Computed values

When Rb2NaMnO4 in P21/m is calculated with RS-DDH, the calculated largest E_g near the Fermi energy is 5.073 eV, the calculated E_LUMO − E_HOMO is 5.073 eV and the maximum site-projected spin moment is 1.654 μ_B.

When neutral Vac_Mo in Br3 Mo1 in #59 (32-site supercell) is calculated with DD-r²SCANH (remark: doubtful), the calculated largest E_g near the Fermi energy is 1.210 eV and the calculated E_LUMO − E_HOMO is 1.210 eV.

We ran HSE06 on H_C (4-fold site) in Al6 C3 N2 in #166 (on 1 of 9 sublattice sites) and found that its calculated largest E_g near the Fermi energy is 1.183 eV and its calculated E_LUMO − E_HOMO is 0.000 eV.

We ran LDA on Be1 Hg1 S2 in #122 and found that its calculated largest E_g near the Fermi energy is 1.341 eV and its calculated E_LUMO − E_HOMO is 1.341 eV.

We ran LDA on Al1 Ga2 In1 Se4 in #156 and found that its calculated largest E_g near the Fermi energy is 0.723 eV and its calculated E_LUMO − E_HOMO is 0.723 eV.

We ran TASK on B1 Ga2 P3 in #156 and found that its calculated largest E_g near the Fermi energy is 1.415 eV and its calculated E_LUMO − E_HOMO is 1.415 eV.

When BaCaGe in Pnma is calculated with evGW@r²SCAN, the calculated largest E_g near the Fermi energy is 0.546 eV and the calculated E_LUMO − E_HOMO is 0.546 eV.

When K3 Na3 Pt3 Sb1 Te5 in #8 (intermediate pair configuration) is calculated with HSE06, the calculated largest E_g near the Fermi energy is 0.697 eV, the calculated E_LUMO − E_HOMO is 0.697 eV, the net spin magnetisation per cell is 2 μ_B, the maximum site-projected spin moment is 0.270 μ_B and the pair interaction energy E_int (negative values indicate attraction) is 0.012 eV.

When neutral Vac_O (next to 4 Ca and 2 Sr) in Ca1 O2 Sr1 in #123 (32-site supercell) is calculated with DD-r²SCANH, the calculated largest E_g near the Fermi energy is 3.439 eV and the calculated E_LUMO − E_HOMO is 2.458 eV.

We ran PBE0 on W_Mo (site 2 of 2) in Cu3 Mo2 O9 in #2 (on 1 of 4 sublattice sites) and found that its calculated largest E_g near the Fermi energy is 4.001 eV, its calculated E_LUMO − E_HOMO is 4.001 eV, its net spin magnetisation per cell is 5.996 μ_B and its maximum site-projected spin moment is 0.747 μ_B.

When a neutral P vacancy (next to 4 Al) in GaAl2P3 in P3m1 (24-atom cell) is calculated with HSE06+D3(BJ) (remark: doubtful: the k-mesh, or the interpolation on it, may be too coarse), the calculated largest E_g near the Fermi energy is 0.909 eV, the net spin magnetisation per cell is 0.500 μ_B and the maximum site-projected spin moment is 0.037 μ_B.

Experimentally, PdS (P42/m) has a band gap of 1.6 eV (approximate, n-type). When Ni_Pd (site 3 of 3) in tetragonal PdS (on 1 of 16 sublattice sites) is calculated with PBE0, the calculated largest E_g near the Fermi energy is 1.547 eV and the calculated E_LUMO − E_HOMO is 1.547 eV.

When Se_As (site 2 of 2) in As2 Ba2 Ge1 in #14 (on 1 of 16 sublattice sites) is calculated with AM05, the calculated largest E_g near the Fermi energy is 0.443 eV and the calculated E_LUMO − E_HOMO is 0.000 eV.

When a neutral H vacancy (site 1 of 3) in LiH3NI in P21 (24-atom cell) is calculated with PBE0 (remark: doubtful), the calculated largest E_g near the Fermi energy is 3.348 eV.

When neutral Vac_S (site 2 of 4) in Mo2 S6 W1 in #8 (36-site supercell) is calculated with HSE06+D3(BJ), the calculated largest E_g near the Fermi energy is 0.974 eV and the calculated E_LUMO − E_HOMO is 0.974 eV.

When Sb_P in F2 K2 O5 P2 in #15 (on 1 of 8 sublattice sites) is calculated with PBE0, the calculated largest E_g near the Fermi energy is 5.872 eV and the calculated E_LUMO − E_HOMO is 5.872 eV.

We ran HSE06 on Bi_Te (next to 1 Cd and 3 Zn) in Cd1 Mg1 Te4 Zn2 in #160 (on 1 of 16 sublattice sites) (remark: doubtful: the run may have ended in a false, metastable or unconverged electronic or spin state) and found that its calculated largest E_g near the Fermi energy is 1.400 eV, its net spin magnetisation per cell is 0.000 μ_B and its maximum site-projected spin moment is 0.000 μ_B.

We ran HSE06 on Ba_Sr (12-fold site) in Bi2 O2 Sr5 in #123 (on 1 of 20 sublattice sites) and found that its calculated largest E_g near the Fermi energy is 1.135 eV and its calculated E_LUMO − E_HOMO is 1.135 eV.

When Cl substituting for F in Cs3H2F in I4/mmm (1 in 5) is calculated with HSE06, the calculated largest E_g near the Fermi energy is 3.691 eV and the calculated E_LUMO − E_HOMO is 3.691 eV.

We ran HSE06 on Br1 F2 K1 Pb1 in #15 and found that its calculated largest E_g near the Fermi energy is 5.125 eV and its calculated E_LUMO − E_HOMO is 5.125 eV.

When Te_P in In1 K3 P2 in #15 (on 1 of 8 sublattice sites) is calculated with BEEF-vdW, the calculated largest E_g near the Fermi energy is 0.624 eV and the calculated E_LUMO − E_HOMO is 0.000 eV.

When neutral Vac_Si (site 1 of 2) in Lu1 Nb1 O8 Si2 in #82 (60-site supercell) is calculated with HSE06, the calculated largest E_g near the Fermi energy is 2.595 eV, the calculated E_LUMO − E_HOMO is 2.595 eV, the net spin magnetisation per cell is 4 μ_B and the maximum site-projected spin moment is 0.759 μ_B.

Experiment gives undoped PbTe (Fm-3m) a band gap of 0.32 eV (direct). We ran HSE06 on vanadium on the lead site in B1 PbTe (on 1 of 16 sublattice sites) and found that its calculated largest E_g near the Fermi energy is 1.364 eV, its calculated E_LUMO − E_HOMO is 1.364 eV, its net spin magnetisation per cell is 3 μ_B and its maximum site-projected spin moment is 2.686 μ_B.

We ran LDA on a neutral P vacancy (site 3 of 4) in InAl5P4As2 in Pm (24-atom cell) and found that its calculated largest E_g near the Fermi energy is 0.318 eV and its calculated E_LUMO − E_HOMO is 0.000 eV.

When neutral Caᵢ in Bi2 Ca1 O6 Zr1 in #146 (30-site supercell) is calculated with r²SCAN, the calculated largest E_g near the Fermi energy is 1.496 eV and the calculated E_LUMO − E_HOMO is 1.496 eV.

We ran EV93 on a neutral I interstitial in Rb2CoI4 in P21/m (28-atom cell) and found that its calculated largest E_g near the Fermi energy is 0.642 eV and its calculated E_LUMO − E_HOMO is 0.642 eV.

When Cs1 F6 Hg1 Sc1 in #149 is calculated with HSE06, the calculated largest E_g near the Fermi energy is 5.426 eV and the calculated E_LUMO − E_HOMO is 5.426 eV.

When B2 Cu1 O5 Ra1 in #5 is calculated with r²SCAN, the calculated largest E_g near the Fermi energy is 1.736 eV and the calculated E_LUMO − E_HOMO is 1.565 eV.

We ran GGA-PBEsol on Si_As (site 4 of 4) in Al4 As4 Ga1 P1 in #1 (on 1 of 12 sublattice sites) and found that its calculated largest E_g near the Fermi energy is 1.120 eV and its calculated E_LUMO − E_HOMO is 0.000 eV.

We ran vdW-DF on S_O in double perovskite Sr₂AlTaO₆ in #225 (on 1 of 24 sublattice sites) and found that its calculated largest E_g near the Fermi energy is 3.117 eV and its calculated E_LUMO − E_HOMO is 3.117 eV.

We ran HSE06 on P_N in N2 Rb1 V1 in #227 (on 1 of 16 sublattice sites) and found that its calculated largest E_g near the Fermi energy is 0.880 eV and its calculated E_LUMO − E_HOMO is 0.880 eV.

Measurements on O2 Zn1 (Pa-3) find a band gap of 4.6 eV (nanostructure, optical absorption). When Ti_Zn in O2 Zn1 in #205 (on 1 of 8 sublattice sites) is calculated with PBE0, the calculated largest E_g near the Fermi energy is 3.582 eV and the calculated E_LUMO − E_HOMO is 3.582 eV.